Cu in Fm-3m by r²SCAN → DOS near E_F (about ±0.2 eV) 0.286 states/eV per atom, ⟨v_F⟩ 11.39 10⁵ m/s, intraband plasma frequency ω_p (isotropic average) 9.268 eV, ρ_0λ averaged over transport directions 6.564 10⁻¹⁶ Ω m²; vs lab value: plasma energy = 8.76 eV (Drude fit to optical data)
cupric molybdate-III, (010)-plane biaxial strain: -4.5%, cell clamped out of plane by PBEsol (remark: not the ground state; doubtful: two programs disagree under PBEsol) → DOS near E_F (about ±0.4 eV) 0.346 states/eV per atom, largest on-site spin moment 0.000 μB, energy relative to the unstrained structure 39.51 meV per atom, mean in-plane stress σ_∥ (positive = tensile) -14.77 GPa
BaNi3 intermetallic in R-3m, #166, -2% [0001] uniaxial strain by PET-OMat-S (machine-learned potential) (remark: without LO-TO splitting) → ω_max(Γ) 253 cm-1
FeO in P42/mmc, on the lattice of CuO by HSE06 (remark: doubtful) → lowest zone-centre optic mode frequency (negative when imaginary) -191.2 cm-1
MgZn2Se3 (magnesium zinc selenide) in Imm2, #44 by r2SCAN+D3(BJ)-ATM → electron band mass 0.16 mₑ
LaCuSi (lanthanum copper silicide) in P6_3/mmc, #194 by HSE06 → mean atomic volume 22 Å^3/atom; vs lab value: volume = 21.41 Å³/atom (diffraction)
Cd2Pb2SeSTe2 in Pm, #6 by PBEsol (remark: without LO-TO splitting) → ω_max(Γ) 184 cm-1
dititanium nitride (Ti2N) in P6_3/mmc, #194 by TM → E_f -1.0 eV/atom; vs lab value: Ti2N (P42/mnm): formation enthalpy = -397.4 kJ/mol (handbook value quoted as experimental)
Ni4AuAl3 in P4/mmm by r²SCAN → basal-plane ρ_e-ph at 300 K 7.228 μΩ-cm, c-axis ρ_e-ph at 300 K 9.794 μΩ-cm, EPC constant λ 0.252, mean free path of electrons at 300 K 13.30 nm
RuCu7 intermetallic in Fm-3m, #225 by HSE03+SOC → DOS near E_F (about ±0.2 eV) 0.401 states/eV per atom
CoAsS4 in C2/m, #12 by r2SCAN+rVV10 (remark: without LO-TO splitting) → ω_max(Γ) 393 cm-1
Ba2TeCl2 in P-3m1, #164 by LDA → G_VRH 15.63 GPa, Young's modulus E in the Hill approximation 41.77 GPa, elastic tensor component C11 60.67 GPa, elastic tensor component C12 32.82 GPa, elastic tensor component C13 34.98 GPa
Hf6NbCr2In3 intermetallic in Cmmm, #65 by HSE06 → mean atomic volume 20 Å^3/atom
BaAg2AlS4 (barium silver aluminum sulfide) in I222, #23 by PET-OMAD-S (machine-learned potential) → E_f -0.9 eV/atom
Li4CuNBr2 in Immm by PBEsol → G_VRH 20.11 GPa, Young's modulus E in the Hill approximation 51.07 GPa, ν_VRH 0.270, longitudinal sound velocity v_l (polycrystalline) 4.422 km s⁻¹, transverse wave speed c_T in a polycrystalline solid 2.482 km s⁻¹, Θ_D (elastic) 320.7 K
SrCu2Sn in R-3m by N12 → DOS near E_F (about ±0.2 eV) 0.286 states/eV per atom, ⟨v_F⟩ 7.548 10⁵ m/s
Sr3CeHg4 intermetallic in Im-3m, #229 by PBEsol → density ρ 8.646 g/cm³, mean nearest-neighbor separation 3.350 Å, lattice parameter a 7.736 Å, average distance from Ce to its 8 nearest neighbors 3.350 Å, average distance from Sr to its 8 nearest neighbors 3.350 Å
silver metaborate (AgBO2) in C2/m, #12 by r²SCAN → E_f -1.6 eV/atom
Sn2Ti2Te3SSe4 in P1, #1 by r²SCAN → calculated bandgap 0.4 eV
orthorhombic potassium metaniobate, +1.6% biaxial strain parallel to (010) by PBEsol → calculated bandgap 2.0 eV
Zn4CdBeS2TeSe3 in P1, #1 by r²SCAN → harmonic mean of the directional hole effective masses 0.347 mₑ, maximum zone-centre phonon frequency ω_max of the modelled cell 482.0 cm-1, excess enthalpy over a mechanical mixture of C2 Be2Zn4S2TeSe3 and C2 Cd2Zn4S2TeSe3 -7.768 meV per atom
ScInLi2Se3S in P1, #1 by PET-MAD-S 1.6 (machine-learned potential) → B_0 34 GPa
CaNi3Al2 intermetallic in P6/mmm, #191, at 4 GPa by vdW-DF3-opt1 → calculated bandgap 0.0 eV
VSi2 in Fddd by SevenNet-l3i5 (machine-learned potential) → mean atomic volume 13 Å^3/atom; vs lab value: VSi2 (P6422): volume = 12.82 Å³/atom (diffraction)